{"formula": "BiSb5Se3Te6", "sg": "P3m1, trigonal", "xc": "CAM-B3LYP", "computed widest gap near the Fermi level [eV]": 2.842, "computed gap between filled and empty levels [eV]": 2.842}
{"formula": "Cd2OS", "sg": "Pnma, orthorhombic", "case": "neutral Cd self-interstitial, supercell of 32 atoms", "xc": "DD-r2SCANH", "computed widest gap near the Fermi level [eV]": 0.952, "computed gap between filled and empty levels [eV]": 0.952, "net spin moment of the cell [μB]": 0.000, "largest spin moment on one atom [μB]": 0.000}
{"formula": "stishovite (silicon(IV) oxide)", "case": "Re incorporated on the Si sublattice, 1 in every 16 substituted", "xc": "HSE06", "computed widest gap near the Fermi level [eV]": 2.466, "computed gap between filled and empty levels [eV]": 1.920, "net spin moment of the cell [μB]": 1, "largest spin moment on one atom [μB]": 0.542, "measured": "undoped SiO2 (P42/mnm): optical gap = 8.75 eV (single crystal, 290 K, optical absorption threshold)"}
{"formula": "β-Y2Si2O7", "sg": "C2/m", "case": "Sc substituting for Y, 1 in 6", "xc": "HSE06", "computed widest gap near the Fermi level [eV]": 6.653, "computed gap between filled and empty levels [eV]": 6.653}
{"formula": "BaZrSiO5", "sg": "C2/c, monoclinic", "case": "neutral Ba on the Zr site, supercell of 32 atoms", "xc": "DD-PBE0", "computed widest gap near the Fermi level [eV]": 3.203, "computed gap between filled and empty levels [eV]": 2.893, "net spin moment of the cell [μB]": 2, "largest spin moment on one atom [μB]": 0.585}
{"formula": "LaOH", "sg": "F-43m", "xc": "HSE06", "computed widest gap near the Fermi level [eV]": 4.817, "computed gap between filled and empty levels [eV]": 4.817}
{"formula": "RbNa2AuO2", "sg": "Pnnm, orthorhombic", "case": "Ca incorporated on the Na sublattice, 1 in every 16 substituted", "xc": "DD-RSH-CAM", "computed widest gap near the Fermi level [eV]": 3.569, "largest spin moment on one atom [μB]": 0.029}
{"formula": "InAl7P4As4", "sg": "Pm, monoclinic", "case": "neutral P vacancy (site 4 of 4), supercell of 32 atoms", "xc": "HSE06", "remark": "doubtful: the run may have ended in a false, metastable or unconverged electronic or spin state", "computed widest gap near the Fermi level [eV]": 0.677, "net spin moment of the cell [μB]": 0.000, "largest spin moment on one atom [μB]": 0.000}
{"formula": "Al4As3Sb", "sg": "Cm, monoclinic", "case": "Ga incorporated on the Al sublattice (site 3 of 6), 1 in every 24 substituted", "xc": "LDA", "computed widest gap near the Fermi level [eV]": 0.866, "computed gap between filled and empty levels [eV]": 0.866}
{"formula": "Mg2CdZnTe4", "sg": "Amm2", "xc": "PBEsol", "computed widest gap near the Fermi level [eV]": 1.354, "computed gap between filled and empty levels [eV]": 1.354}
{"formula": "wurtzite-derived magnesium germanium nitride", "xc": "optB88-vdW", "computed widest gap near the Fermi level [eV]": 2.944, "computed gap between filled and empty levels [eV]": 2.944, "measured": "MgGeN2 (Pna21): band gap = 4.28 eV (film, optical transmittance)"}
{"formula": "InGa2AsSb2", "sg": "Pm", "xc": "HSE06", "computed widest gap near the Fermi level [eV]": 0.224, "computed gap between filled and empty levels [eV]": 0.224}
{"formula": "Cd2HgS3", "sg": "Cc, monoclinic", "xc": "GW (G₀W₀@PBE)", "computed widest gap near the Fermi level [eV]": 0.849, "computed gap between filled and empty levels [eV]": 0.849}
{"formula": "Cu4Ga3AlO8", "sg": "P2/m, monoclinic", "xc": "HSE06", "computed widest gap near the Fermi level [eV]": 2.721, "computed gap between filled and empty levels [eV]": 2.721}
{"formula": "MoSSe", "sg": "Pmma, orthorhombic", "case": "neutral S vacancy, supercell of 24 atoms", "xc": "HSE06+D3(BJ)", "computed widest gap near the Fermi level [eV]": 0.610, "computed gap between filled and empty levels [eV]": 0.610, "measured": "MoSSe (P3m1): optical gap = 1.68 eV (film, 1 layer, photoluminescence)"}
{"formula": "HgZn2S3", "sg": "R3", "case": "neutral Zn vacancy (site 2 of 2), 24-atom cell", "xc": "MS1", "computed widest gap near the Fermi level [eV]": 1.312, "computed gap between filled and empty levels [eV]": 0.000}
{"formula": "breyite (CaSiO3)", "sg": "P-1", "case": "Bi substituting for Ca (site 1 of 3), 1 in 6", "xc": "HSE06", "computed widest gap near the Fermi level [eV]": 3.333, "computed gap between filled and empty levels [eV]": 1.920, "net spin moment of the cell [μB]": 1, "largest spin moment on one atom [μB]": 0.246}
{"formula": "Mg4STe3", "sg": "Pmm2", "xc": "rVV10", "computed widest gap near the Fermi level [eV]": 1.609, "computed gap between filled and empty levels [eV]": 1.609}
{"formula": "silver orthothiophosphate", "sg": "Pmn21, orthorhombic", "case": "Au incorporated on the P sublattice, 1 in every 4 substituted", "xc": "SOGGA", "computed widest gap near the Fermi level [eV]": 0.599, "computed gap between filled and empty levels [eV]": 0.000, "measured": "undoped Ag3PS4 (Pmn21): optical gap = 2.43 eV (at room temperature, by diffuse reflectance)"}
{"formula": "Ga8NP7", "sg": "R3, rhombohedral", "case": "neutral Ga vacancy (site 4 of 4), supercell of 32 atoms", "xc": "HSE06", "computed widest gap near the Fermi level [eV]": 0.710, "computed gap between filled and empty levels [eV]": 0.000}
{"formula": "Y2C3N6", "sg": "C2/m, monoclinic", "case": "Cl incorporated on the N sublattice (site 3 of 3), 2.78% Cl substitution", "xc": "DD-RSH-CAM", "computed widest gap near the Fermi level [eV]": 4.516, "computed gap between filled and empty levels [eV]": 4.516}
{"formula": "copper zinc tin sulphide", "sg": "I-4, tetragonal", "case": "Na incorporated on the Cu sublattice (site 2 of 2), 1 in every 8 substituted", "xc": "DD-RSH-CAM", "computed widest gap near the Fermi level [eV]": 1.754, "computed gap between filled and empty levels [eV]": 1.754}
{"formula": "wurtz-stannite Cu2HgSiS4", "case": "C incorporated on the S sublattice (site 3 of 3), 6.25% C substitution", "xc": "RS-DDH+SOC", "computed widest gap near the Fermi level [eV]": 0.856, "computed gap between filled and empty levels [eV]": 0.842}
{"formula": "Li2BaAs2", "sg": "I4/mmm, tetragonal", "xc": "SCAN+rVV10", "computed widest gap near the Fermi level [eV]": 0.326, "computed gap between filled and empty levels [eV]": 0.326}
{"formula": "Cd3HgTe4", "sg": "P3m1, trigonal", "case": "neutral Cd vacancy (site 3 of 3), supercell of 32 atoms", "xc": "DSH", "remark": "doubtful: the moment doesn't fit the electron count, so bands are partly filled on this k-mesh", "computed widest gap near the Fermi level [eV]": 0.791, "computed gap between filled and empty levels [eV]": 0.000, "net spin moment of the cell [μB]": 0.999, "largest spin moment on one atom [μB]": 0.265, "measured": "Cd0.75Hg0.25Te (alloy, F-43m): optical gap = 1.03 eV (film, electrodeposited, annealed at 300 C, optical absorption)"}
{"formula": "Pb3Zr2TiO9", "sg": "Cm, monoclinic", "case": "In incorporated on the Zr sublattice, 1 in every 6 substituted", "xc": "PBEsol", "computed widest gap near the Fermi level [eV]": 2.471, "computed gap between filled and empty levels [eV]": 0.000}
{"formula": "Hg2Zn3Te5", "sg": "Cm, monoclinic", "case": "Li incorporated on the Hg sublattice (site 1 of 2), 1 in every 6 substituted", "xc": "PBEsol", "computed widest gap near the Fermi level [eV]": 0.401, "computed gap between filled and empty levels [eV]": 0.000}
{"formula": "zirconium triselenide", "sg": "P21/m, monoclinic", "xc": "DSH", "computed widest gap near the Fermi level [eV]": 1.252, "computed gap between filled and empty levels [eV]": 1.252, "measured": "optical gap = 1.25 eV (ZrSe3 type)"}
{"formula": "beta-InSe", "sg": "P63/mmc", "case": "Au substituting for In, 1 in 16", "xc": "r2SCANh", "computed widest gap near the Fermi level [eV]": 0.557, "computed gap between filled and empty levels [eV]": 0.438, "measured": "undoped InSe (P63/mmc): band gap = 1.34 eV (single crystal, 17 K, optical absorption edge)"}
{"formula": "CsNaTiO3", "sg": "Cmcm, orthorhombic", "case": "vanadium incorporated on the Ti sublattice, 1 in every 8 substituted", "xc": "GW (G₀W₀@r2SCAN)", "computed widest gap near the Fermi level [eV]": 3.301, "computed gap between filled and empty levels [eV]": 3.301}
{"formula": "Cd4Zn4SeO7", "sg": "Cm, monoclinic", "case": "pair in the close arrangement", "xc": "HSE06", "computed widest gap near the Fermi level [eV]": 0.319, "computed gap between filled and empty levels [eV]": 0.319}
{"formula": "FrKCl2", "sg": "R-3m", "case": "neutral Li interstitial, 28-atom cell", "xc": "HSE06", "remark": "doubtful: the moment doesn't fit the electron count, so bands are partly filled on this k-mesh", "computed widest gap near the Fermi level [eV]": 5.069, "computed gap between filled and empty levels [eV]": 0.000, "net spin moment of the cell [μB]": 0.750, "largest spin moment on one atom [μB]": 0.073}